PBE predicts that brizziite (sodium antimonate) (+2.4% biaxial strain in the (0001) plane, other dimensions held) has a lowest Γ-point phonon frequency excluding acoustic modes (imaginary reported as negative) of 140.0 cm⁻¹, a direction-averaged optical dielectric constant of 3.411, a long-wavelength index of refraction (isotropic average) of 1.847 and an optical birefringence (extraordinary minus ordinary) of -0.275. As measured, unstrained NaSbO3 (R-3) has a refractive index of 1.75 (powder, commercial grade, about 95% pure) and a size of the birefringence of 0.21 (at 589 nm, optically negative, rotary compensator).

LDA gives Ti<sub>2</sub>NbCo<sub>8</sub>Cu (space group Pmm2) (+2% biaxial strain in the (001) plane) a computed bandgap of 0.0 eV.

PBEsol gives Zr<sub>3</sub>CN (space group R-3) a density of states within about 0.2 eV of the Fermi energy of 0.726 states/eV per atom, a Voigt–Reuss–Hill shear modulus of 98.54 GPa, an E<sub>VRH</sub> of 253.5 GPa, a C<sub>11</sub> of 324.2 GPa, a C<sub>12</sub> of 150.4 GPa and a C<sub>13</sub> of 120.6 GPa.

r2SCAN+D3(BJ)-ATM gives WMoS<sub>2</sub>Se<sub>2</sub> (space group P-6m2) (+0.75% uniaxial strain along [1-100]) a mean atomic volume of 20 Å³/atom.

HSE06 predicts that shandite Ni<sub>3</sub>Pb<sub>2</sub>S<sub>2</sub> (+3% biaxial strain in the (0001) plane, other dimensions held) has a computed bandgap of 0.0 eV.

r²SCAN predicts that CdHgSe<sub>2</sub> (space group R3m) has an E<sub>f</sub> of -0.5 eV per atom.

rSCAN predicts that NbW2MoC4 (space group Cmm2) has a computed bandgap of 0.0 eV.

PBE gives Hf<sub>2</sub>ZrTi<sub>2</sub>N<sub>5</sub> (space group R-3m) (+1.5% uniaxial strain along [0001], other dimensions held) a density of states within about 0.2 eV of the Fermi energy of 0.407 states/eV per atom, a strain-induced change in total energy of 3.169 meV per atom and a uniaxial normal stress (compression negative) of 6.387 GPa.

PBEsol gives KNi2Se2 (space group I4/mmm) a ρ × λ parallel to the c axis of 29.55 10⁻¹⁶ Ω m².

r²SCAN gives CdZnTe<sub>2</sub> (space group P3m1) (+3% biaxial strain in the (0001) plane) a strain-induced change in total energy of 13.50 meV per atom and an average in-plane normal stress (+ tensile, − compressive) of 2.288 GPa.

PBE gives CuO<sub>2</sub> (copper peroxide) (space group Fd-3m) a density of states within about 0.4 eV of the Fermi energy of 0.775 states/eV per atom, a spin polarization near the Fermi level of 61.26 % and a maximum site-projected spin moment of 0.316 μB.

RPBE predicts that SnPbGe<sub>2</sub> (space group P-4m2) has a mean atomic volume of 33 Å³/atom.

PBE predicts that NaLiTa<sub>2</sub>O<sub>6</sub> (space group R3) has a CBM effective mass of 0.90 mₑ.

SevenNet-0 (machine-learned potential) gives CaMgFeH<sub>6</sub> (space group F-43m) (+1.5% biaxial strain in the (110) plane) a lowest Γ-point phonon frequency excluding acoustic modes (imaginary reported as negative) of -307.5 cm⁻¹.

PBE+D3(BJ) gives K<sub>4</sub>GeCS<sub>6</sub> (space group P-62m) a CBM effective mass of 1.14 mₑ.

PBE gives K2TaNbO6 (space group P4/mmm) (remark: doubtful) a directionally averaged hole effective mass (harmonic mean) of 1.818 mₑ.